DFT results

| compound | symmetry | system | theory | remark | maximum zone-center phonon frequency (no LO-TO splitting) [cm⁻¹] | experiment |
|---|---|---|---|---|---|---|
| ordered Na0.5Li0.5C | Imm2 | (010) biaxial strain, ε = +1% | PET-OMAD-S (machine-learned potential) | without LO-TO splitting | 1870 | - |
| rhombohedral LaGaO3 | R-3c | +1.5% biaxial strain in the (0001) plane, other dimensions held | PET-OMAD-S (machine-learned potential) | without LO-TO splitting | 617 | - |
| InAlO3 | R3m | -2% biaxial strain in the (11-20) plane | DFT (PBEsol) | without LO-TO splitting | 678 | - |
| PbO | - | sheet, on the lattice of SnO | DFT (r2SCAN) | without LO-TO splitting | 571 | - |
| Ge3ZrPtS7 | I4mm | - | MACE-MPA-0 (machine-learned potential) | without LO-TO splitting | 428 | - |
| lonsdaleite Ge | - | (0001) biaxial strain, ε = -1% | DFT (PBE) | without LO-TO splitting | 287 | unstrained Ge (4-layer polytype, P63/mmc): highest zone-centre phonon = 299 cm⁻¹ (powder, Raman) |
| marcasite-type RuSb2 | Pnnm | -1.2% biaxial strain in the (001) plane | PET-MAD-S 1.6+D3(BJ) (machine-learned potential) | without LO-TO splitting | 257 | - |
| MgLu | Pm-3m | - | DFT (LDA) | without LO-TO splitting | 234 | - |
| Cu2ClI | P4mm | - | PBE+D3(BJ) | without LO-TO splitting | 203 | - |
| ordered PbS0.25Se0.75 | P4/mmm | under uniaxial strain of -4.5% in the [001] direction, other dimensions fixed | DFT (PBEsol) | without LO-TO splitting | 222 | - |
| TiSnS3Se | P3m1 | - | PET-OMAD-S+D3(BJ) (machine-learned potential) | without LO-TO splitting | 351 | - |
| ordered Cd0.75Mg0.25S0.5Se0.5 | Cmm2 | - | DFT (PBEsol) | without LO-TO splitting | 327 | - |
| NaLiHg | P-6m2 | - | DFT (PBE) | without LO-TO splitting | 249 | - |
| zinc-blende GaAs | F-43m | -2.4% biaxial strain in the (001) plane | DFT (PBE) | without LO-TO splitting | 262 | unstrained GaAs (F-43m): highest zone-centre phonon = 269 cm⁻¹ (far-infrared ellipsometry) |
| LuNbO4 | I41/amd | - | PET-OMAD-S (machine-learned potential) | without LO-TO splitting | 861 | - |
| MgSnSe2 | P4mm | - | DFT (LDA) | without LO-TO splitting | 285 | - |
| Pb2F3Cl | R3m | - | DFT (PBEsol) | without LO-TO splitting | 297 | - |
| PtPd3Si4 | Pm | - | PET-OMat-S (machine-learned potential) | without LO-TO splitting | 378 | - |
| Sc2InBN4 | Cmmm | - | SevenNet-l3i5 (machine-learned potential) | without LO-TO splitting | 633 | - |
| ordered W0.75Mo0.25O3 | P4 | (001) biaxial strain, ε = -1.5% | MACE-MPA-0 (machine-learned potential) | without LO-TO splitting | 1030 | - |
| ordered CdS0.5Se0.5 | P4/nmm | - | r2SCAN+rVV10 | without LO-TO splitting | 267 | - |
| Ti2N2ClBr | Pmm2 | -0.75% biaxial strain in the (001) plane | MACE-MPA-0+D3(BJ) (machine-learned potential) | without LO-TO splitting | 608 | - |
| 2H-InAs | - | under biaxial strain of +2% in the (0001) plane, other dimensions fixed | GFN1-xTB (tight binding) | without LO-TO splitting | 218 | InAs (P63mc): highest zone-centre phonon = 217.2 cm⁻¹ (nanostructure, 78 K, Raman scattering) |
| NaAs | P4/mmm | - | PBE+D3 | without LO-TO splitting | 226 | - |
| SiSe2 | P6222 | - | PBE+D3(BJ) | without LO-TO splitting | 475 | SiSe2 (bulk chain structure of edge-sharing tetrahedra, Ibam): highest zone-centre phonon = 515 cm⁻¹ (Raman) |
| ordered Ta0.5Nb1.5CN | R-3m | - | MACE-MPA-0 (machine-learned potential) | without LO-TO splitting | 599 | - |
| CuAu-I-type GaAs0.5Sb0.5 | - | - | DFT (r2SCAN) | without LO-TO splitting | 245 | - |
| B2 AuCd | - | - | DFT (r2SCAN) | without LO-TO splitting | 114 | - |
| AgGaCl4 | C2/m | - | MACE-MPA-0+D3(BJ) (machine-learned potential) | without LO-TO splitting | 288 | - |
| MgCd3S2Te2 | P3m1 | on the lattice of MgZn3S2Te2 | PET-OMAD-S (machine-learned potential) | without LO-TO splitting | 401 | - |
| Cu2O | Pn-3m | under uniaxial strain of +3% in the [111] direction, other dimensions fixed | DFT (PBE) | without LO-TO splitting | 586 | unstrained Cu2O (Pn-3m): highest zone-centre phonon = 79 meV (Γ4- (Γ15-) mode) |
| NaSr2SiI | P4mm | under uniaxial strain of +2% in the [001] direction, other dimensions fixed | DFT (PBEsol) | without LO-TO splitting | 251 | - |